First-principles data

Compound; Space group; System; Functional; Remark; Result; measured
Cs2H2Te; C2/c, #15; -; DD-r2SCANH; -; calculated smallest direct gap 4.831 eV; -
C8H21NO4Se; P-1, #2; -; vdW-DF; -; calculated smallest direct gap 4.002 eV; -
GaGeP; P3m1, #156; -; hybrid DFT (HSE06); -; "calculated smallest direct gap 1.588 eV; median energy of the optical transitions 4.763 eV"; -
BiO4Yb; I4_1/amd, #141; on the lattice of YbVO4; hybrid DFT (HSE06); 4f levels left out; calculated smallest direct gap 2.709 eV; -
molybdenum disulphide (MoS2); P-6m2, #187; +3% biaxial strain in the (0001) plane; HSE06+D3; -; "calculated smallest direct gap 1.849 eV; energy relative to the unstrained cell 27.77 meV/atom; mean in-plane stress, positive in tension 7.980 GPa"; -
AsCl3; R-3; at 6 GPa; GW (G0W0@PBEsol); -; calculated smallest direct gap 4.840 eV; -
AlGaIn6O8Pt; F-43m, #216; -; B3PW91; -; calculated smallest direct gap 2.147 eV; -
lanthanum oxyorthosilicate (La2SiO5); C2/c, #15; -; hybrid DFT (HSE06); -; "calculated smallest direct gap 5.566 eV; hole mass (harmonic mean over directions) 1.968 m_e"; -
carbon tetrabromide (CBr4); I-42m, #121; at 2 GPa; HISS+SOC; -; "calculated smallest direct gap 4.559 eV; hole mass (harmonic mean over directions) 1.193 m_e"; -
AgGaS2; R-3m; -; HISS; -; "calculated smallest direct gap 2.807 eV; hole mass (harmonic mean over directions) 0.547 m_e"; AgGaS2 (I-42d): band gap = 2.56 eV
GeO4Sc2; R-3m, #166; at 4.5 GPa; hybrid DFT (HSE06); -; calculated smallest direct gap 3.193 eV; -
thiourea (CH4N2S); Pnma; -; B3PW91; -; calculated smallest direct gap 4.989 eV; -
BaPb3S4; Cmmm; -; DFT-PBEsol; -; calculated smallest direct gap 0.705 eV; -
In2O6Sr3; I4/mmm, #139; -; LAK; -; calculated smallest direct gap 2.437 eV; -
phosphorus trifluoride (PF3); Ama2, #40; at 2 GPa; rev-vdW-DF2; -; calculated smallest direct gap 5.745 eV; -
AsFS3; Pc, #7; on the lattice of PS3F; HSE06+D3; -; "calculated smallest direct gap 2.642 eV; hole mass (harmonic mean over directions) 0.805 m_e"; -
AsCl5; P63/mmc; -; PBE0; -; calculated smallest direct gap 3.474 eV; -
Ba2O5W; Pnma, #62; +1.5% shear strain between [001] and [100]; DFT-PBEsol; -; calculated smallest direct gap 2.864 eV; unstrained Ba2O5W (Pnma): band gap = 3.9 eV (powder, UV-vis diffuse reflectance)
SiNH6F; R3m; -; HSE06+D3; -; "calculated smallest direct gap 6.637 eV; hole mass (harmonic mean over directions) 1.483 m_e"; -
PbSnS2; Amm2; on the lattice of PbSnSe2; v2-sregTM; -; calculated smallest direct gap 1.200 eV; -
GaMgSScSe2Te; P1, #1; on the lattice of MgGaAlSe2STe; DFT (r2SCAN); -; calculated smallest direct gap 2.145 eV; -
cubic indium germanate; -; -; PBE0; -; calculated smallest direct gap 3.898 eV; In2Ge2O7 (C2/m): band gap = 4.43 eV
BiHf2NaO6; C2/m, #12; on the lattice of NaBiTi2O6; ωB97X; -; calculated smallest direct gap 8.488 eV; -
AsCaCd; C2/m, #12; on the lattice of CaZnAs; HISS; -; calculated smallest direct gap 1.749 eV; -
Ti3Sn2S3Se7; P3m1; -; hybrid DFT (HSE06); -; calculated smallest direct gap 0.949 eV; -
Ga7InSe6Te2; P3m1, #156; at 4 GPa; HSE06+D3(BJ); -; calculated smallest direct gap 0.881 eV; -
Cl10H6Si4Sn4; P-1, #2; -; HSEsol; -; calculated smallest direct gap 4.168 eV; -
C2H12F6N6Ti; C2/m; -; DFT (LDA); -; calculated smallest direct gap 2.787 eV; -
C18H8B2N4O4; P-1, #2; -; rVV10; -; calculated smallest direct gap 0.748 eV; -
Cs2MgIBr3; Immm; at 1.5 GPa; hybrid DFT (HSE06); -; "calculated smallest direct gap 4.883 eV; median energy of the optical transitions 9.481 eV"; -
Li2MoS4; Fd-3m, #227; -; DFT (r2SCAN); -; calculated smallest direct gap 1.086 eV; -
rhombohedral perovskite LAO; -; -; r2SCAN0; -; calculated smallest direct gap 6.665 eV; band gap = 5.6 eV (perovskite)